Stillinger-Weber (force field) gives monoclinic ordered Hg₀.₅Zn₀.₅S₀.₇₅Se₀.₂₅ in Cm, #8 (remark: without LO-TO splitting) a highest zone-center phonon frequency of 426 cm-1.
rev-vdW-DF2 predicts that a (010)-oriented surface of monoclinic TiAl₅ in C2/m, #12 (t_film = 8.5 Å) has a density of states within about 0.2 eV of the Fermi level of 0.527 states/eV per atom.
GGA-PBEsol gives a (110)-oriented surface of orthorhombic Co₂Pt₂Cu in Imm2, #44 (t_film = 4.3 Å) a density of states within about 0.2 eV of the Fermi level of 1.019 states/eV per atom, a spin polarisation near the Fermi level of -62.96 % and a largest spin moment on one atom of 1.944 μB.
r2SCAN+SOC predicts that a (110)-oriented surface of orthorhombic Zr₂AuB₂ in Cmmm, #65 (t_film = 6.1 Å) has a work function of 3.17 eV.
r²SCAN predicts that tetragonal Cu₂ZnI₄ in I-42m, #121 has a mean electron effective mass of 0.27 m_e.
r²SCAN predicts that the point defect V_Sn⁰ in orthorhombic Ba₅Ag₂Sn in Fmmm, #69 (cell size N_atoms = 32) has a density of states within about 0.4 eV of the Fermi level of 0.932 states/eV per atom.
HSE12 predicts that tetragonal IrPdNi₂Si₂ in P4mm, #99 has a density of states within about 0.4 eV of the Fermi level of 0.213 states/eV per atom.
LDA predicts that a (010)-oriented surface of orthorhombic VWMo₂Si₈ in Cmm2, #35 (t_film = 11.7 Å) (remark: doubtful: it includes the strain energy of another functional's geometry) has a surface energy of 2.63 J/m2.
r²SCAN predicts that Sb substituting for Te (next to 2 Nb and 1 V) in a sheet of Nb3VTe8 (4.17% Sb) (remark: not the ground state; doubtful: the cells may differ in a second way, such as a distortion that only some of them made, so their differences needn't come from the stated change) has a height between the outermost atoms of 3.716 Å, a mean distance from the doped site to its 3 nearest neighbours of 2.831 Å and a change in area per atom of -0.706 %.
HSE gives Zr3TiNi4In2Sb2 in C2 an energy of mixing from Ti2Ni2InSb and Zr2Ni2InSb in the I-42d structure of 11.99 meV/atom.
HSE12s predicts that a (11-20)-oriented surface of rhombohedral CuIrS₂ in R-3m, #166 (t_film = 7.1 Å) has a computed smallest direct gap of 1.293 eV.
HSE predicts that the (100) surface of WCr5 in C2/m (8.6 Å film) has a computed band gap of 0.00 eV.
TASK predicts that AgAlO2 in I-42d has a computed band gap of 1.84 eV. Experiment gives AgAlO2 (Pna21) a band gap of 2.83 eV.
GGA-PBEsol gives monoclinic MgCu₄P₂ in C2/m, #12 a lattice constant a of 6.848 Å, a lattice constant b of 3.958 Å, a lattice constant c of 7.299 Å, a density of 6.020 g/cm³, a mean distance to the nearest neighbour of 2.380 Å and a mean distance from Mg to its 14 nearest neighbours of 2.891 Å.
HSE predicts that the point defect Cu_Zn in tetragonal BeZnSi₂P₄ in I-4, #82 (1/4 substitution) has a computed widest gap near the Fermi level of 1.662 eV and a computed gap between filled and empty levels of 0.000 eV.
GGA-PBEsol gives a (100)-oriented surface of tetragonal Ba₄PBiO in I4mm, #107 (t_film = 10.2 Å) an ionization energy of 2.07 eV.